First-principles data

| formula | symmetry | system | expt. | method | remark | result |
|---|---|---|---|---|---|---|
| cubic In₄CdMgO₈ | #216 | - | - | r2SCAN | - | heat of formation -1.9 eV/atom |
| rhombohedral Ti₃WC₄ | #166 | - | - | PBE | - | a 3.065 Å; c 30.18 Å |
| Mg4HfZrO8 | C2/m | neutral Hf-on-Mg antisite (6-fold site), 28-atom cell, from the pure elements | - | PET-OMat-S+D3(BJ) (machine-learned potential) | - | E_form 1.3 eV |
| thortveitite-type indium germanate | - | neutral interstitial Ge, 33-atom supercell, referenced to the pure elements | - | PBE | - | E_form 2.9 eV |
| monoclinic ordered MoS₀.₇₅Te₁.₂₅ | #6 | sheet, 2L | - | PBE+D3(BJ) | - | cleavage energy 0.7 J/m² |
| α-germanium selenide | #62 | sheet, 3L | GeSe (Pnma): band gap 1.26 eV (nanostructure, 4 layers, diffuse reflectance) | PBE0@PBE | - | theoretical bandgap 2.0 eV |
| monoclinic ordered Ga₀.₂₅Al₀.₇₅N | #8 | (010) slab, film 4.7 angstroms in thickness | - | PBEsol | - | mean nearest-neighbor separation 1.833 Å; film thickness (nucleus to nucleus) 3.213 Å; shortest interatomic distance 1.795 Å |
| tetragonal ordered RbCl₀.₅I₀.₅ | #123 | substitutional S on the Cl site, 1/8 substitution | - | LDA | - | net spin magnetic moment per cell 1 μB; highest spin moment of any atom 0.755 μB |
| orthorhombic NiLaMg₂ | #63 | - | - | PBEsol | - | heat of formation -0.2 eV/atom |
| hexagonal WS₂ (tungsten disulfide) | #194 | sheet, 2L | WS2 (R3m): electron affinity 3.62 eV (film, 1 layer, inverse photoemission with UPS) | PBEsol | - | electron affinity χ 4.0 eV |
| monoclinic SnTiS₄ | #12 | - | - | PBE | - | theoretical bandgap 0.0 eV |
| tetragonal SnNiAg₂ | #129 | (100) slab, film 4.2 angstroms in thickness | - | PBE | doubtful: it includes the strain energy of another functional's geometry | surface energy σ 0.8 J/m² |